DFT results

SevenNet-l3i5 (machine-learned potential) gives Co₇Ni₃ in C2/m a bulk elastic modulus of 184 GPa.

DFT (r2SCAN) predicts that Ta₃Ag in Pm3̄n has a bulk elastic modulus of 196 GPa.

N12 gives Ba₂SrPbTe₄ in P2/m a bulk elastic modulus of 33 GPa.

DFT (r2SCAN) gives SrZn₂Au₂Al₂ in R3̄m a bulk elastic modulus of 72 GPa.

PET-OMat-S (machine-learned potential) predicts that Ti₂TaMoCu₂ in P4mm has a bulk elastic modulus of 153 GPa.

DFT-PBEsol predicts that Sr2Hg3ZnGa4 in P-4m2 has a bulk elastic modulus of 55 GPa.

DFT (r2SCAN) gives L12 Cu₃Al a bulk elastic modulus of 147 GPa.

PET-MAD-S 1.6 (machine-learned potential) predicts that Hf2In2C in R-3m has a bulk elastic modulus of 97 GPa.

EAM (force field) gives Co₂PtCu in P4mm a bulk elastic modulus of 173 GPa.

In experiments on MgGeO3 (ilmenite, R-3), the bulk modulus is 187 GPa. SevenNet-l3i5 (machine-learned potential) gives MgGeO3 in R32 a bulk elastic modulus of 172 GPa.

SevenNet-l3i5 (machine-learned potential) gives Y3Sc3C2 in C2/m (C2/m order with 61% unlike pairs) a bulk elastic modulus of 67 GPa.

DFT-PBEsol predicts that Li₃MgRu₄Zn₄ in Cm has a bulk elastic modulus of 125 GPa.

MACE-MPA-0 (machine-learned potential) gives Cu₂ZnSnS₃Se in Cc a bulk elastic modulus of 56 GPa.

DFT (LDA) predicts that L21 TiFe₂Ge has a bulk elastic modulus of 255 GPa.

MACE-MPA-0 (machine-learned potential) gives Ba₂PtCuSb₂ in P6̄m2 a bulk elastic modulus of 49 GPa.

PET-MAD-S 1.6 (machine-learned potential) gives Ti₆InBi in Pm3̄ a bulk elastic modulus of 99 GPa.

PET-OMat-S (machine-learned potential) predicts that Pt3AgRh4 in P2/m has a bulk elastic modulus of 214 GPa.

DFT-PBEsol gives Zr6C in P-31m a bulk elastic modulus of 107 GPa.

DFT (LDA) predicts that CsMg₄SbBi₂ in P4/mmm has a bulk elastic modulus of 29 GPa.

DFT (LDA) predicts that Fe₂PtAgNi₄ in P4/mmm has a bulk elastic modulus of 231 GPa.

MACE-MPA-0 (machine-learned potential) predicts that Co2FeNi6 in C2/m has a bulk elastic modulus of 206 GPa.

DFT-PBEsol predicts that Sc₃Au₂Zn₂Ge₂ in Cm has a bulk elastic modulus of 103 GPa.

DFT-PBEsol predicts that Pt₃Ag₅ in Cmmm has a bulk elastic modulus of 169 GPa.

PET-OMat-S (machine-learned potential) gives Ag₃SiTe₄ in I4̄2m a bulk elastic modulus of 42 GPa.

DFT-PBEsol predicts that Ti₂SiN in R3̄m has a bulk elastic modulus of 183 GPa.

hybrid DFT (HSE06) gives TaCr7 in I4/mmm (at 6 GPa) a bulk elastic modulus of 297 GPa.

DFT-PBEsol gives Hf₂AlO in P6₃/mmc a bulk elastic modulus of 160 GPa.

PET-OMAD-S (machine-learned potential) predicts that Y₃Pd₂Zn₄ in C2/m has a bulk elastic modulus of 79 GPa.

DFT-PBEsol gives FeCo₂Ni in P4/mmm (in the WCo₂Ni lattice) a bulk elastic modulus of 163 GPa.

DFT (r2SCAN) predicts that InSbO₄ in Cmmm has a bulk elastic modulus of 188 GPa.

hybrid DFT (HSE06) gives Ca₂Rh in I4/mcm a bulk elastic modulus of 45 GPa.

MACE-MPA-0 (machine-learned potential) predicts that Ti₂MnPt₂CuAl₂ in P4̄m2 has a bulk elastic modulus of 153 GPa.